Crystal; Symmetry; lab value; Theory; Heat of formation [eV/atom]
A15 Nb3Pb; -; formation enthalpy = -41.6 kJ/mol (high-temperature direct synthesis calorimetry); PET-OMat (a learned potential that was trained on PBE), at its own relaxed structure and not DFT's; 0.11
2-MnP4; P-1; -; B3LYP; -0.12
L12-ordered CoPt3; -; -; RPBE; -0.07
monoclinic ZrCl4; P2/c; formation enthalpy = -980.52 kJ/mol (polycrystal, 298.15 K, chlorination calorimetry); DFT-PBEsol; -1.87
Cs2HgSn3Se8; P212121; -; PBE+D3; -0.59
orthorhombic VIr; -; -; HSE06, corrected for spin-orbit coupling; -0.75
calcite-type GaBO3; R-3c; -; r2SCANh; -2.37
hexagonal Ti5Si3; -; formation enthalpy = -580 kJ/mol (298 K); PET-OMat (a learned potential that was trained on PBE), at its own relaxed structure and not DFT's; -0.77
δ-Y2S3; P21/m; formation enthalpy = -1180 kJ/mol (298 K); MS2; -2.29
zircon-type LuVO4; -; -; revPBE+D3; -2.88
delta-MoN; P63mc; MoN (phase not stated): formation enthalpy = -70 kJ/mol, or -0.363 eV/atom; rev-vdW-DF2; -0.59
grossular (Ca3Al2Si3O12); -; formation enthalpy = -6643.4 kJ/mol (298 K); HSEsol; -3.26
D024 ZrPd3; P63/mmc; formation enthalpy = -338 kJ/mol; MACE-MPA-0 (a learned potential that was trained on PBE), at its own relaxed structure and not DFT's; -0.82
cubic Laves phase TaCo2; -; -; B3LYP; 0.00
2MC-Sb5O7I; -; -; DFT-PBE; -1.18
Na2IrO3; C2/m; -; B3LYP; -1.39
Nd2Zr2O7; Fd-3m; formation enthalpy = -967.24 kcal/mol (298 K); PBE+D3; -3.49
Nb2SnC MAX phase; -; -; revPBE; -0.42
Sr2SnS3F2; Pnma; -; r2SCAN+D3; -2.47
Mg7Si4O14(OH)2; C2; -; revPBE; -2.42
antifluorite Rb2O; -; formation enthalpy = -330 kJ/mol (antifluorite, 298 K); DFT (LDA); -1.19
orthorhombic Ca2Ge; -; -; r2SCAN+D3; -0.75
cubic EuB6; Pm-3m; -; DFT-PBEsol; -0.48
Cs3As; P63cm; -; DFT-r2SCAN; -0.42
alpha-NaVO3; C2/c; formation enthalpy = -1151 kJ/mol (298 K); r2SCAN+D3; -2.50
AlB2-type UB2; -; formation enthalpy = -0.568 eV/atom (298 K); DFT-PBEsol; -0.59
orthorhombic CoB; Pnma; -; rev-vdW-DF2; -0.40
half-Heusler TiCoSb; -; -; MS2; -0.61
orthorhombic CsCu2I3; Cmcm; -; revPBE+D3; -0.50
Au2HfAl; Fm-3m; -; DFT-r2SCAN; -0.53
tetragonal NdVO4; I41/amd; -; rev-vdW-DF2; -3.15
triclinic Hg7InS6Cl5; P-1; -; r2SCAN, corrected for spin-orbit coupling; -0.61